With DFT-PBE, we obtain for Li4HgGeO4 (C2/m) a cell volume per atom of 11.4 Å3/atom.

With DFT-PBEsol, we obtain for rutile TiO₂ (+1.5% biaxial strain parallel to (001)) a cell volume per atom of 10.6 Å3/atom. Measurements on unstrained TiO2 (P42/mnm) find a volume of 10.39 Å³/atom (300 K, diffraction).

Calculations on Ni₄GeSi₃ (#6) with DFT-PBE yield a cell volume per atom of 12.6 Å3/atom.

Calculations on Ba₃PbTi₂O₉ (#99) (15 GPa) with PET-MAD-S 1.6 (machine-learned potential) yield a cell volume per atom of 12.7 Å3/atom.